DFT results

[r²SCAN+rVV10] SrBa2Cs2O4 in R-3m: net magnetic moment = 0.00 μB/atom
[r²SCAN+rVV10] TiAlRbO4 in P2_1/m: net magnetic moment = 0.00 μB/atom
[r²SCAN+rVV10] platinum diantimonide in Pnnm: net magnetic moment = 0.00 μB/atom
[r²SCAN+rVV10] MoSeCl in F-43m: net magnetic moment = 0.00 μB/atom
[r²SCAN+rVV10] cubic cesium potassium antimonide: net magnetic moment = 0.00 μB/atom
[r²SCAN+U] La2AlVO6 in C2/m: net magnetic moment = 0.00 μB/atom
[r²SCAN] Hf3CoIrCuInSb2 in P3m1: net magnetic moment = 0.00 μB/atom
[r²SCAN] Pt6ZnAl in P4/mmm: net magnetic moment = 0.00 μB/atom
[r²SCAN+rVV10] ordered GaAl2O5 in Pnnm: net magnetic moment = 0.00 μB/atom
[r²SCAN] Ti4CaGe3O12 in R-3: net magnetic moment = 0.00 μB/atom
[r²SCAN] GaPdLi2 in F-43m: net magnetic moment = 0.00 μB/atom
[r²SCAN+U] FeCdMg30O32 in P4/mmm: net magnetic moment = 0.06 μB/atom
[HSEsol] Hg23Mg7NaBS32 in Cm: net magnetic moment = 0.00 μB/atom
[r²SCAN] perovskite YTiO3 in Pnma: net magnetic moment = 0.20 μB/atom; vs expt.: saturation moment per atom 0.168 μB (orthorhombic GdFeO3-type perovskite, single crystal, 5 K, SQUID magnetometry)
[r²SCAN] Ti2Ge2N in P6_3mc: net magnetic moment = 0.00 μB/atom
[r²SCAN] Nb3Ir2SnO in Fd-3m: net magnetic moment = 0.00 μB/atom
[r²SCAN] Ca3Al2Hf2SiO12 in I-42d: net magnetic moment = 0.00 μB/atom
[HSE] Al3Ga3Au4Ag2O12 in Pc: net magnetic moment = 0.00 μB/atom
[r²SCAN] Be3MgSiN4 in P2_1/m: net magnetic moment = 0.00 μB/atom
[GGA-PBEsol] La2AlIrO6 in P21/c: net magnetic moment = 0.00 μB/atom
[r²SCAN+rVV10] Ti6Sc13RbS32 in P-1: net magnetic moment = 0.00 μB/atom
[r²SCAN+rVV10] Ga4GeSiTe4 in P3m1: net magnetic moment = 0.00 μB/atom
[r²SCAN] Zr3AlGe2Se3 in Pmmn: net magnetic moment = 0.00 μB/atom
[r²SCAN] Y3Ag2NaF12 in P3: net magnetic moment = 0.00 μB/atom
[r²SCAN+rVV10] Ta3Zn2Tl3O14 in R-3m: net magnetic moment = 0.00 μB/atom
[r²SCAN+rVV10] AlTi3Na9As8 in P1: net magnetic moment = 0.00 μB/atom
[HSE] Ga4(P2O7)3 in P21212: net magnetic moment = 0.00 μB/atom
[r²SCAN] ZnHf4C3Br in P2_1/m: net magnetic moment = 0.00 μB/atom
[r²SCAN] Be2BO3F in R-3c: net magnetic moment = 0.00 μB/atom
[r²SCAN] Hf2Zn8Mg27Li2O40 in P1: net magnetic moment = 0.00 μB/atom
[r²SCAN] PdMo2 in C2/m: net magnetic moment = 0.00 μB/atom
[r²SCAN] Sc3Ge2N4 in P-3m1: net magnetic moment = 0.00 μB/atom